Compound; Symmetry; System; Theory; Remark; Volume [Å³/atom]; observed
Ti3BC2; I4/mmm, no. 139; external pressure of 16 GPa; DFT (PBE); -; 10.0; -
Zn2CdMg2O5; R3m, no. 160; ordered R3m structure with 30% unlike-atom pairs; SevenNet-l3i5 (machine-learned potential); -; 13.2; -
InGaPAs; Pmm2; +0.5% biaxial strain in the (100) plane; PBE+D3(BJ); -; 24.7; -
beta-Sb2Te3; -; -; PBE+D3(BJ); -; 30.8; Sb2Te3 (R-3m): volume 31.24 Å³/atom (diffraction)
WNbS3Se; P3m1, no. 156; -; PBE+D3(BJ); -; 18.5; -
MnZnSeTe; R-3m, no. 166; -; DFT-LDA; -; 19.0; -
VCoNa2F7; C2/m, no. 12; -; PBE+U; -; 13.4; VCoNa2F7 (C2/c): volume 12.95 Å³/atom (diffraction)
In3Co; P4_2/mnm, no. 136; biaxial ε∥ = +0.75%, (001) plane; PET-OMAD-S (machine-learned potential); -; 20.2; unstrained In3Co (P42/mnm): volume 20.68 Å³/atom (diffraction)
Ga2PAs; P3m1, no. 156; -; DFT (PBE); -; 22.6; -
CuNiRu; P3m1, no. 156; -; DFT (PBEsol); -; 11.9; -
Zr2TiN3; C2/m; -; PET-MAD-S 1.6 (machine-learned potential); -; 11.3; -
zinc-blende CuCl; F-43m, no. 216; -2% [001] uniaxial strain; PBE+D4; -; 19.4; unstrained CuCl (F-43m): volume 19.90 Å³/atom (diffraction)
SnGeSi; C2/m, no. 12; biaxial ε∥ = +1%, (001) plane; SevenNet-l3i5 (machine-learned potential); -; 26.0; -
GaAlN2; Pmc21; -2% uniaxial strain along [010]; CHGNet 0.3.0 (machine-learned potential); -; 11.1; -
Nb3Zn; Pmm2; -; DFT (PBEsol); -; 16.8; -
Zn6SSe2Te3; P3m1, no. 156; -; Stillinger-Weber (force field); -; 25.2; -
InB2N2Sb; Cm, no. 8; external pressure of 9 GPa; PET-MAD-S 1.6 (machine-learned potential); doubtful: it relaxed to a cell whose proportions differ from the given one's by over 8%; 13.7; -
ZnMgHg2S4; P3m1, no. 156; ordered P3m1 structure with 10% unlike-atom pairs; DFT (PBEsol); -; 23.1; -
Pt3Fe; P4/mmm, no. 123; biaxial ε∥ = +2.25%, (001) plane; MEAM (force field); -; 14.4; unstrained Pt3Fe (Pm-3m): volume 14.42 Å³/atom (diffraction)
1T-HfSe2; P-3m1, no. 164; -; PBE+D3(BJ); -; 24.2; -
BN; F-43m, no. 216; biaxial ε∥ = +3%, (111) plane; r2SCAN meta-GGA; -; 6.2; unstrained BN (F-43m): volume 5.91 Å³/atom (diffraction)
NbHf3N4; Pm-3m, no. 221; -; DFT (PBEsol); -; 11.2; -
TiZrHf2N4; P2/m, no. 10; -; MACE-MPA-0 (machine-learned potential); -; 11.4; -
Ni6PtMn; Fm-3m, no. 225; biaxial ε∥ = +2.4%, (111) plane; DFT (PBEsol); -; 11.7; -